DFT results

Compound & Symmetry & System & Method & Remark & Result & experiment \\
\hline
CuSnBi & F-43m & - & LDA & - & Hill shear modulus 13.36 GPa; Hill-averaged Young's modulus 37.85 GPa; C11 132.3 GPa; C12 47.26 GPa; C44 4.50 GPa; VRH Poisson's ratio 0.417 & - \\
InN2Sc & P3m1 & -3% uniaxial strain along [1-100] & LDA & - & mean atomic volume 14.4 Å3/atom & - \\
MoTa8W3 & Immm & at 16 GPa & HSE06 & - & mean atomic volume 16.2 Å3/atom & - \\
NiSi & P4/nmm & - & HSEsol+SOC & - & wavenumber of the lowest-lying optical phonon at the Brillouin zone centre (negative if imaginary) 201.6 1/cm & - \\
AuCuK2S2 & C2/m & - & r2SCAN & - & average of the 2 shortest interatomic distances from the S site 2.250 Å & - \\
aluminum phosphide & P42/mnm & -3% biaxial strain in the (100) plane & PBEsol & - & static relative permittivity 10.7 & unstrained AlP (F-43m): static permittivity 9.8 (compilation) \\
AgAlTe2 & I-42d & - & r2SCAN & - & mean clamped-ion dielectric constant 7.582; long-wavelength index of refraction (isotropic average) 2.753 & - \\
Si7Sn & R3 & - & vdW-DF2 & - & mean atomic volume 21.7 Å3/atom & - \\
CSiTi2 & P63/mmc & - & PET-OMAD-S (machine-learned potential) & - & enthalpy of formation -0.90 eV per atom & - \\
C2HfN2Ti3 & I4/mmm & - & vdW-DF & - & enthalpy of formation -1.48 eV per atom & - \\
ClI3Ti & P63mc & at 3 GPa & r2SCAN+D3(BJ) & - & mean atomic volume 33.7 Å3/atom & - \\
LiNbO3-type zinc metagermanate & R3c & +1% uniaxial strain along [11-20] & PBEsol & - & strain energy 0.899 meV atom⁻¹; σ_uniaxial (tensile > 0) 3.012 GPa & - \\
TaPdTe3S & Cm & on the lattice of PtPdTe3S & rVV10 & - & N(E) within ~0.2 eV of E_F 0.666 states/eV per atom & - \\
CdMgO4Zn2 & R3m & - & SevenNet-l3i5 (machine-learned potential) & - & C44 25.08 GPa; VRH Poisson's ratio 0.372; polycrystalline longitudinal elastic wave velocity v_l 5.580 km s⁻¹; v_t (polycrystal) 2.522 km s⁻¹; Debye temperature from elastic constants 356.2 K & - \\
Ge5Sn & P3m1 & at 6 GPa & PBEsol & without LO-TO splitting & highest phonon wavenumber at q = 0 (without LO–TO splitting) 299 1/cm & - \\
CoMnN2Zn6 & I4/mmm & - & TM & doubtful & N(E) within ~0.4 eV of E_F 0.453 states/eV per atom; degree of spin polarisation around E_F 13.51 %; highest spin magnetic moment among all atomic sites 2.553 μB & - \\
Al2AsGaInSb3 & Cm & - & LDA & - & enthalpy of formation -0.17 eV per atom & - \\
Se4WZn & C2/c & - & r2SCAN+rVV10 & - & K_0 31 GPa & - \\
Ba2Sb & I4/mmm & -1.5% uniaxial strain along [110] & HSE03 & doubtful & N(E) within ~0.2 eV of E_F 0.444 states/eV per atom & - \\
AgAu5 & Cmmm & +1% uniaxial strain along [010], other dimensions held & PET-OMAD-S (machine-learned potential) & without LO-TO splitting & highest phonon wavenumber at q = 0 (without LO–TO splitting) 147 1/cm & - \\
LiNaGeF6 & P312 & - & PET-MAD-S 1.6 (machine-learned potential) & - & mean atomic volume 11.8 Å3/atom & - \\
AlCdPS & R3m & - & PBEsol & - & Debye temperature from elastic constants 338.6 K & - \\
CuScSn & P63mc & - & PBEsol & - & enthalpy of formation -0.60 eV per atom & - \\
Ag4HfSc & P4/mmm & - & r2SCAN+SOC & - & enthalpy of formation -0.16 eV per atom & - \\